First-principles data

compound; symmetry; case; method; result; experiment
rhombohedral V₂Ca₃O₈; R3̄m; -; r²SCAN+U; E_f -2.97 eV atom⁻¹; V2Ca3O8 (R3c): formation enthalpy -3777.9 kJ/mol (298 K)
YBiOSe2; P-3m1; -; DFT-HSE06; calculated minimum direct band gap 2.03 eV; -
hexagonal ThK₂F₆; P6̄2m; -; r²SCAN+rVV10; calculated minimum direct band gap 7.32 eV; -
rhombohedral ScY₃O₆; R3̄; -; DFT-PBE; volume 14.3 Å³/atom; -
Rb2Ag2F13; C2; -; DFT-r2SCAN; volume 16.4 Å³/atom; -
hexagonal BeOs₃Hf₃Si₂; P6̄2m; -; DFT-r2SCAN; E_f -0.86 eV atom⁻¹; -
tetragonal AgCsF₄; I4/mcm; -; DFT-r2SCAN; "volumetric mass density 4.24 g cm⁻³; decomposition energy ΔEd (compound minus competing phases) 26 meV atom⁻¹; cohesion energy 3.08 eV atom⁻¹"; -
rhombohedral KIO3; R3m; -; DFT-r2SCAN; net magnetization 0.00 μ_B/atom; -
Heusler LuCu2In; Fm-3m; -; DFT-r2SCAN; E_f -0.34 eV atom⁻¹; -
orthorhombic CdKCsO₂; Pnma; -; DD-r²SCANH with spin-orbit coupling; calculated Eg 3.99 eV; -
CuAlCr2Se4; I-4; -; r²SCAN+rVV10; net magnetization 1.00 μ_B/atom; -
trigonal SnBa₂I₆; P3̄m1; -; DFT-HSE06; calculated Eg 2.09 eV; -
tetragonal YB₄; P4/mbm; compare: elements; DFT (LDA); "V0 (LDA) 9.71 Å³/atom; E_f (LDA) -0.639 eV atom⁻¹"; volume 10.16 Å³/atom (diffraction), formation enthalpy -261.7 kJ/mol, or -0.5425 eV/atom (UB4 type, 298 K, reaction calorimetry with Pt)
PbCdOCl2; Pnma; -; DFT-r2SCAN; net magnetization 0.00 μ_B/atom; -
orthorhombic RhRuSi; Pnma; -; DFT-r2SCAN; bulk modulus K 258 GPa; -
tetragonal HfUSc₂N₄; I4/mmm; -; DFT-r2SCAN; net magnetization 0.00 μ_B/atom; -